- MgS (Fm3̄m), constrained to the MgSe lattice: GW (G0W0@PBE) calculated smallest valence-to-conduction band gap at the same k-point 4.029 eV
- NaNCO (R3m), -0.75% biaxial strain in the (0001) plane: r2SCAN meta-GGA (0001) out-of-plane strain 0.349 %
- Rh₃LuB (Pm3̄m): DFT (PBE) calculated band gap 0.0 eV
- Ag₂SrSi₂ (I4/mmm): PET-OMAD-S (machine-learned potential) cell volume per atom 20 Å³/atom; vs experiment: volume = 20.11 Å³/atom (diffraction)
- Mg₂SrSb₂ (P3̄m1), constrained to the CaMg₂Sb₂ lattice: rev-vdW-DF2 direction-averaged hole mass m_h (harmonic mean) 0.201 m₀
- GaInBAs₃ (Imm2): DFT (PBEsol) isotropic shear modulus μ (Hill approximation) 40.06 GPa, Young's modulus E in the Hill approximation 102.4 GPa, polycrystalline Poisson's ratio ν (Hill average) 0.278, theoretical Vickers hardness (H_v, empirical model) 6.050 GPa, polycrystalline longitudinal elastic wave velocity v_l 4.853 km/s, isotropic aggregate V_S 2.691 km/s
- NiPtRu₂ (P6̄m2): DFT (PBEsol) cell volume per atom 13 Å³/atom
- SrK₂C₂O₆ (R3̄m): DFT-LDA conduction-band effective mass 0.68 m₀
- scheelite-type MoSrO₄ (I4₁/a): PET-OMAD-S (machine-learned potential) cell volume per atom 14 Å³/atom; vs experiment: volume = 14.59 Å³/atom (diffraction)
- TiN: DFT (PBEsol) cell parameter a 4.207 Å, ρ 5.521 g/cm³, mean nearest-neighbour distance 2.103 Å, N–neighbour distance averaged over the 6 closest atoms 2.103 Å; vs experiment: a = 4.242 Å (X-ray diffraction), density = 5.4 g/cm³ (face-centred cubic, 298 K)
- alpha′-Ag3In (Pm-3m), at 7.5 GPa: DFT-LDA calculated band gap 0.0 eV
- ordered Mg₀.₅Cd₀.₅S (R3m): DFT (PBE) cell volume per atom 24 Å³/atom
- scheelite-type WPbO₄: DFT-LDA E_f -2.2 eV/atom; vs experiment: formation enthalpy = -1121 kJ/mol, or -1.936 eV/atom (tetragonal)
- rock salt LuS: revPBE density of states N(E) averaged over approximately E_F ± 0.2 eV 0.399 states/eV per atom, mean Fermi speed 9.728 10⁵ m/s
- epsilon-FeSi (P2₁3), P = 1.5 GPa: PET-OMAD-S (machine-learned potential) Tr(κ_L)/3 at 300 K 16.14 W/(m·K), κ_l,avg (300 K, no isotope scattering) 16.35 W/(m·K); vs experiment: FeSi (P213) at ambient pressure: thermal conductivity = 10 W/(m K) (298 K)
- beta-tin Si (I4₁/amd): DFT (PBE) (remark: doubtful: it includes the strain energy of another functional's geometry) total energy with respect to the diamond structure 291.2 meV/atom